Simulation summary

* V₁₀Mn(001) surface (C2/m), film thickness 14.6 Å: HSE06 electronic DOS in a window of about ±0.2 eV centered on the Fermi energy 0.921 states/eV per atom
* TiPt₇ (C2/m), Ti-site Mg, sublattice concentration 1/4: r²SCAN electronic DOS in a window of about ±0.4 eV centered on the Fermi energy 0.784 states/eV per atom
* Hf2Pd9Bi (P4/mmm), neutral C interstitial, 24-atom cell, from the pure elements: LDA (remark: doubtful: it includes the strain energy of another functional's geometry) formation enthalpy 2.48 eV
* CaH₂O₂-II, neutral H vacancy defect (site 2 of 2), 40-atom supercell: HSE06 average nearest-neighbor outward relaxation at the defect site 0.174 angstrom, maximum displacement of a host atom from its unrelaxed position 0.181 angstrom
* SrAuAs (P6₃/mmc), As-site Ge, sublattice concentration 1/8: GGA-PBEsol (remark: doubtful) substitution energy 0.72 eV
* TiV2MoO10 (P4), neutral F interstitial, 28-atom cell: GGA-PBEsol (remark: doubtful) total spin magnetic moment of the cell 0.101 μB, highest spin moment of any atom 0.015 μB
* CrPS₃Te (C2/m), nanosheet, 1L: HSE06 (remark: doubtful: it includes the strain energy of another functional's geometry) E_f -0.49 eV/atom
* Ga₂B₅P₆Sb (R3m), neutral Ga vacancy defect (4-fold site), pure-element reservoirs, 42-atom supercell: LDA (remark: doubtful: it includes the strain energy of another functional's geometry) formation enthalpy 2.06 eV
* BaPt₂Cd₄ (P4₂/mnm), Cd-site Li, sublattice concentration 1/16: LDA electronic DOS in a window of about ±0.4 eV centered on the Fermi energy 0.371 states/eV per atom
* Sr₄MoVO₈ (Cmmm), neutral Sr vacancy defect (site 1 of 2), 28-atom supercell: r²SCAN average nearest-neighbor outward relaxation at the defect site 0.105 angstrom, maximum displacement of a host atom from its unrelaxed position 0.280 angstrom
* rocksalt GaN(110) surface (Fm3̄m), film thickness 13.4 Å: GW (G0W0@r²SCAN) calculated bandgap energy 1.22 eV [measured: bulk GaN (wurtzite, P63mc): band gap 3.4 eV (optical)]
* CdO, (101) slab, thickness: approx. 10 Å: WC calculated bandgap energy 0.87 eV
* In₆GaAs₆Sb (Cm), As-site Si (site 2 of 6), sublattice concentration 1/18: GGA-PBEsol (remark: doubtful: it includes the strain energy of another functional's geometry) substitution energy 1.39 eV
* VFe₂Pt₆ (Fmmm): MACE-MPA-0 (machine-learned potential) θD from the mean sound velocity 321.3 K
* TaNbRu₃Co₃ (P4̄m2): r²SCAN E_f -0.10 eV/atom
* ZrIrGa₂ (Cmcm): r²SCAN unit-cell edge length a 4.232 angstrom, b-axis length 9.734 angstrom, unit-cell edge length c 6.451 angstrom, mass density 10.57 g/cm3, average nearest-neighbor distance 2.597 angstrom, minimum nearest-neighbour distance 2.535 angstrom
* Bi₈Se₃ (C2/m), Se-site P (6-fold site), sublattice concentration 1/9: r²SCAN+D4 (remark: doubtful) substitution energy 0.97 eV
* ScPtIn₂ (Cmcm): r²SCAN unit-cell edge length a 4.266 angstrom, b-axis length 10.15 angstrom, unit-cell edge length c 7.628 angstrom
* Ti₂Ru(100) surface (I4/mmm), film thickness 7.6 Å: BEEF-vdW (remark: doubtful: it includes the strain energy of another functional's geometry) surface energy γ 2.54 J/m²
* CuBiSF₂ (Cmcm): mBEEF E_f -1.40 eV/atom
* NpAl₂ (Fd3̄m), neutral N interstitial defect, 24-atom cell, Np-rich growth conditions: LDA (remark: doubtful) formation enthalpy -3.06 eV
* CaLaZn(110) surface (I4mm), film thickness 10.2 Å: HSE06 (remark: doubtful: it includes the strain energy of another functional's geometry) surface energy γ 0.67 J/m²
* Fe₆CoPt₂Ni(110) surface (P4mm), film thickness 7.7 Å: r²SCAN electron work function 4.80 eV
* ordered InSe₀.₇₅S₀.₂₅ (Pmm2), neutral S-on-Se antisite defect (site 3 of 3), pure-element reservoirs, 32-atom supercell: HSE06+D3(BJ) (remark: doubtful: it includes the strain energy of another functional's geometry) formation enthalpy -0.18 eV